HSE06 predicts that rhombohedral perovskite LaGaO₃ has a computed least direct gap of 5.62 eV, a density of 7.26 g/cm³ and an energy above competing phases of 12 meV/atom. Experiment gives LaGaO3 (Pnma) a band gap of 4.4 eV. Experiment gives LaGaO3 (perovskite, Pnma) a density of 7.208 g/cm³ (from unit-cell volume).

r²SCAN gives NiAs-type CrTe in P6₃/mmc a computed band gap of 0.00 eV. In experiments on CrTe (P63/mmc), the band gap is 0 eV (B8_1 (NiAs type), metallic, no gap).

r²SCAN predicts that Zr₂Mn₃Ni in R3̄m has a largest atomic moment of 3.22 μB, a magnetisation of 0.90 T, a size of the spin polarisation at Fermi level of 14 % and a lead of parallel spins over the best other order of 24 meV per magnetic atom.

r²SCAN gives RuNbO₄ in Pc a largest atomic moment of 0.50 μB, a magnetisation of 0.00 T and a lead of parallel spins over the best other order of -13.9 meV per magnetic atom.